{"compound": "RbLaAu4O8", "space_group": "I-4", "system": "(001) in-plane biaxial strain of -2.4%", "method": "MACE-MPA-0 (machine-learned potential)", "volume [Å³ per atom]": 14.6}
{"compound": "Cd3ZnS4", "space_group": "P3m1", "system": "(0001) in-plane biaxial strain of +2.4%", "method": "PET-OMAD-S (machine-learned potential)", "volume [Å³ per atom]": 24.0}
{"compound": "MoP", "space_group": "P-6m2", "system": "+1.6% uniaxial strain along [11-20]", "method": "PET-MAD-S 1.6 (machine-learned potential)", "volume [Å³ per atom]": 14.6, "experimental value": "unstrained MoP (P-6m2): volume 14.35 Å³/atom (diffraction)"}
{"compound": "Si6CGe5", "space_group": "P3m1", "system": "under 6 GPa pressure", "method": "GGA-PBE", "volume [Å³ per atom]": 18.9}
{"compound": "As2Sb2SeTe5", "space_group": "Pm", "system": "(001) in-plane biaxial strain of +0.5%", "method": "SevenNet-0+D3(BJ) (machine-learned potential)", "volume [Å³ per atom]": 28.6}
{"compound": "Hf2SSe3", "space_group": "P3m1", "method": "DFT-LDA", "volume [Å³ per atom]": 22.6}
{"compound": "Mg4Zn3O7", "space_group": "R-3m", "method": "MACE-MPA-0 (machine-learned potential)", "volume [Å³ per atom]": 9.9}
{"compound": "Cu2O", "space_group": "Pn-3m", "system": "at 3 GPa", "method": "PBEsol+D3(BJ)", "volume [Å³ per atom]": 12.2, "experimental value": "Cu2O (Pn-3m) at ambient pressure: volume 12.96 Å³/atom (diffraction)"}
{"compound": "NaCl-type lanthanum phosphide", "method": "PET-OMat-S (machine-learned potential)", "volume [Å³ per atom]": 27.7, "experimental value": "volume 27.18 Å³/atom (diffraction)"}
{"compound": "Cd2Sb2O7", "space_group": "C2/m", "method": "GGA-PBE", "volume [Å³ per atom]": 16.3}
{"compound": "NbTiN2", "space_group": "P4/mmm", "system": "(100) in-plane biaxial strain of -2%", "method": "rev-vdW-DF2", "volume [Å³ per atom]": 10.0}
{"compound": "Pb2SnSe2Te", "space_group": "I4mm", "system": "-0.75% [100] uniaxial strain", "method": "PET-MAD-S 1.6 (machine-learned potential)", "volume [Å³ per atom]": 31.4}
{"compound": "face-centered cubic tantalum metal", "method": "DFT-LDA", "volume [Å³ per atom]": 17.6, "experimental value": "Ta (P-421m): volume 18.41 Å³/atom (diffraction)"}
{"compound": "Ba2ZrSnO6", "space_group": "P4/mmm", "system": "(110) in-plane biaxial strain of +2.4%", "method": "MACE-MPA-0+D3(BJ) (machine-learned potential)", "volume [Å³ per atom]": 15.3}
{"compound": "lanthanum aluminum oxide", "space_group": "Imma", "method": "GGA-PBEsol", "volume [Å³ per atom]": 10.8, "experimental value": "LaAlO3 (Pm-3m): volume 11.08 Å³/atom (diffraction)"}
{"compound": "KTlBr2", "space_group": "P-3m1", "method": "GGA-PBE", "volume [Å³ per atom]": 38.2}
{"compound": "LuAP", "space_group": "P6_3/mmc", "system": "(10-10) in-plane biaxial strain of -1%", "method": "PET-OMAD-S (machine-learned potential)", "volume [Å³ per atom]": 11.2}
{"compound": "LaIn3", "space_group": "Pm-3m", "method": "GGA-PBEsol", "volume [Å³ per atom]": 25.9}
{"compound": "B20 cobalt monosilicide", "system": "(001) in-plane biaxial strain of +0.5%", "method": "GFN1-xTB (tight binding)", "volume [Å³ per atom]": 11.6}
{"compound": "InAlO3", "space_group": "R3c", "method": "MACE-MPA-0+D3(BJ) (machine-learned potential)", "volume [Å³ per atom]": 10.3}
{"compound": "Ba3ZrHf2O9", "space_group": "P4/mmm", "method": "PET-MAD-S 1.6+D3(BJ) (machine-learned potential)", "volume [Å³ per atom]": 14.5}
{"compound": "silicon", "space_group": "C2/m", "system": "+2.4% [100] uniaxial strain", "method": "PET-MAD-S 1.6 (machine-learned potential)", "volume [Å³ per atom]": 21.3, "experimental value": "unstrained Si (Fd-3m): volume 20.02 Å³/atom (298 K, diffraction)"}
{"compound": "CdHgS2", "space_group": "P3m1", "method": "DFT-LDA", "volume [Å³ per atom]": 24.7}
{"compound": "KO3Br", "space_group": "R3m", "system": "(0001) in-plane biaxial strain of -1%", "method": "PBE+D3", "volume [Å³ per atom]": 17.4, "experimental value": "unstrained KO3Br (R3m): volume 16.95 Å³/atom (diffraction)"}